According to DFT (PBE), a (110) slab of B2 NiAl (12.3 Å film) has an electron work function of 4.78 eV. In experiments on it, the work function is 4.8 eV (single crystal, (110) face).